Simulation summary

We ran HSE on orthorhombic ZrBa2O3 (space group Immm, no. 71) and found that its calculated band-gap energy is 0.00 eV.
We ran HSE on monoclinic plutonium tetrabromide (space group C2/c, no. 15) and found that its calculated band-gap energy is 1.55 eV.
We ran GW (G₀W₀@r²SCAN) on CsHg(NO3)Cl2 (space group P63/mmc) and found that its calculated band-gap energy is 6.07 eV. Experimentally, it has a band gap of 3.1 eV.
When LiMn6P4 (space group P-6m2) is calculated with HSE, the calculated band-gap energy is 0.00 eV.
When rhombohedral Ba4S3 (space group R-3m, no. 166) is calculated with HSE, the calculated band-gap energy is 0.00 eV.
We ran HSE on K4PaNp3S8 (space group R-3m) and found that its calculated band-gap energy is 0.00 eV.
We ran HSE on orthorhombic AgVO3·H2O (space group Pnma, no. 62) and found that its calculated band-gap energy is 3.33 eV.
We ran r²SCAN on hexagonal PtMg3Gd3Ge2 (space group P-62m, no. 189) and found that its calculated band-gap energy is 0.00 eV.
When monoclinic ZrCu2S3 (space group C2/m, no. 12) is calculated with HSE, the calculated band-gap energy is 1.39 eV.
When rhombohedral SnCrTe3 (space group R-3, no. 148) is calculated with HSE, the calculated band-gap energy is 0.00 eV.
We ran HSE on monoclinic KAs2 (space group C2/m, no. 12) and found that its calculated band-gap energy is 1.10 eV.
We ran HSE on triclinic Sr2Se3O8 (space group P-1, no. 2) and found that its calculated band-gap energy is 4.94 eV.
When tetragonal Y4CaTe5 (space group I4/m, no. 87) is calculated with HSE, the calculated band-gap energy is 0.00 eV.
We ran HSE on monoclinic PuSr2NaO6 (space group P2_1/c, no. 14) and found that its calculated band-gap energy is 3.42 eV.
We ran HSE on rhombohedral Pu3NiRb2O12 (space group R-3m, no. 166) and found that its calculated band-gap energy is 2.17 eV.
When triclinic EuSi2O2N2 (space group P1, no. 1) is calculated with HSE, the calculated band-gap energy is 2.66 eV.
When monoclinic C14H14Br2N4Pb (space group P2/c, no. 13) is calculated with HSE, the calculated band-gap energy is 2.93 eV.
We ran r²SCAN+rVV10 on rhombohedral InY2Se (space group R-3m, no. 166) and found that its calculated band-gap energy is 0.00 eV.
We ran r²SCAN on cubic InAgScLa (space group F-43m, no. 216) and found that its calculated band-gap energy is 0.00 eV.
When monoclinic NbCa2Li3O6 (space group C2/m, no. 12) is calculated with HSE, the calculated band-gap energy is 5.43 eV.
We ran HSE on monoclinic Ag2CaBa2S4 (space group C2/m, no. 12) and found that its calculated band-gap energy is 2.44 eV.
We ran HSE on trigonal SnAcSbO6 (space group P-31c, no. 163) and found that its calculated band-gap energy is 4.77 eV.
We ran HSE on orthorhombic InNiO3 (space group Pnma, no. 62) and found that its calculated band-gap energy is 0.00 eV.
When orthorhombic BiSrO2I (space group Cmcm, no. 63) is calculated with HSE, the calculated band-gap energy is 3.87 eV.